DFT results

Co3Ni2Si10 (space group C2/m) by DFT-PBE -> lattice parameter a 12.64 angstrom, unit-cell parameter b 3.808 angstrom, unit-cell edge length c 9.324 angstrom, ρ_calc 4.887 g cm⁻³, ⟨d_NN⟩ 2.317 angstrom, lattice parameter β (conventional cell) 119.5 deg
(111)-oriented fluorite-type NiSi2 surface, 12.6 Å film by DFT-PBE -> surface formation energy 0.99 J m⁻²
Ba2PbAs2 (space group Cmc21) by MACE-MPA-0 (machine-learned potential) -> lowest zone-center optical phonon frequency (negative if imaginary) 37.20 cm^-1
WVS4 (space group P-6m2), neutral Li interstitial, 24-atom cell by rev-vdW-DF2 -> total spin moment per cell 0.001 μ_B, maximum spin magnetic moment on a single atom 0.000 μ_B
SiO2 (space group P6322, #182), neutral silicon vacancy, 36-atom cell, O-rich by SevenNet-0 (machine-learned potential) -> ΔE_f 7.75 eV
InGa2Al3P6 (space group Cm, #8), silicon at the gallium position (site 2 of 2), 1 in 6 by DFT-PBEsol (remark: doubtful) -> energy of substitution 1.15 eV
double perovskite Ba2YNbO6 by DFT (r2SCAN) -> volume 15.1 Å³/atom [expt.: volume 14.99 Å³/atom (diffraction)]
Ga3Al3As5Sb (space group P3m1, #156), germanium at the gallium position (site 3 of 3), 11.1% Ge by HSEsol (remark: doubtful) -> total spin moment per cell 0.489 μ_B, maximum spin magnetic moment on a single atom 0.051 μ_B
Ag5Pb2O6 (space group P-31m, #162), neutral lead antisite on the silver site (3-fold site), 26-atom cell, from the pure elements by PET-OMat-S (machine-learned potential) -> ΔE_f -0.90 eV
(100)-oriented Cu3Si surface (space group I4/mmm, #139), 3.6 Å film by DFT-PBEsol -> average DOS within approximately ±0.2 eV of the Fermi level 0.411 states/eV per atom
LuCu5 (space group I-4m2, #119), yttrium at the lutetium position, under -2% of biaxial strain in the (001) plane, 1 in 4 by DFT-PBE -> average DOS within approximately ±0.4 eV of the Fermi level 0.453 states/eV per atom
Heusler Ni2MnSn (space group Fm-3m), (110) surface, 4.3 Å film by DFT (LDA) -> average DOS within approximately ±0.2 eV of the Fermi level 0.790 states/eV per atom, degree of spin polarisation around E_F -16.97 %, maximum spin magnetic moment on a single atom 3.897 μ_B
MgZn3O4 (space group P3m1, #156), neutral magnesium vacancy, 32-atom cell by DFT (LDA) -> mean outward relaxation of the nearest neighbours around the defect 0.179 angstrom, maximum atomic displacement in the host lattice 0.212 angstrom
HfTiO4 (space group P2/c) by MACE-MPA-0 (machine-learned potential) -> volume 13.0 Å³/atom
Ta2NbC3 (space group Immm), (010) surface, 6.7 Å film by PET-OMat-S (machine-learned potential) -> surface formation energy 1.21 J m⁻²
(110)-oriented TiVC2 surface (space group P4/mmm, #123), 8.4 Å film by DFT (r2SCAN) -> surface formation energy 1.41 J m⁻²